Ge₇SeTe₆ (#146) / PET-MAD-S 1.6 (machine-learned potential) (remark: without LO-TO splitting) / maximum zone-center phonon frequency (no LO-TO splitting) 178 cm⁻¹
α-CsCl, at 1 GPa / LDA (remark: without LO-TO splitting) / maximum zone-center phonon frequency (no LO-TO splitting) 124 cm⁻¹ [observed: CsCl (Pm-3m): highest zone-centre phonon = 101 cm⁻¹ (film, far-infrared transmission)]
PbZnTe₂ (#115) / LDA (remark: without LO-TO splitting) / maximum zone-center phonon frequency (no LO-TO splitting) 167 cm⁻¹
ZrGeO₄ (#65) / SevenNet-0 (machine-learned potential) (remark: without LO-TO splitting) / maximum zone-center phonon frequency (no LO-TO splitting) 750 cm⁻¹ [observed: ZrGeO4 (I41/a): highest zone-centre phonon = 802 cm⁻¹ (powder, Raman spectroscopy)]